Q: What does vdW-DF give for LaRuC2 in P41 (remark: doubtful: it includes the strain energy of another functional's geometry)?
A: The formation energy is -0.27 eV per atom.

Task: estimate the PET-OMat-S (machine-learned potential) result for B2Al2AsSb3 in Fmm2.
Answer: bulk modulus B0 71 GPa

Task: estimate the PBEsol+D3(BJ) result for potassium sulfide (K2S3) in Cmc2_1 (uniaxial strain ∥ [100]: +1.6%).
Answer: calculated minimum direct energy gap 1.275 eV

Q: What does r²SCAN+D3(BJ) give for C10H10Cl2HgN6O2 in P-1 (at 1.5 GPa)?
A: The volume per atom is 10.0 Å^3/atom.
As measured, C10H10Cl2HgN6O2 (P-1) at ambient pressure has a volume of 11.54 Å³/atom (298 K, diffraction).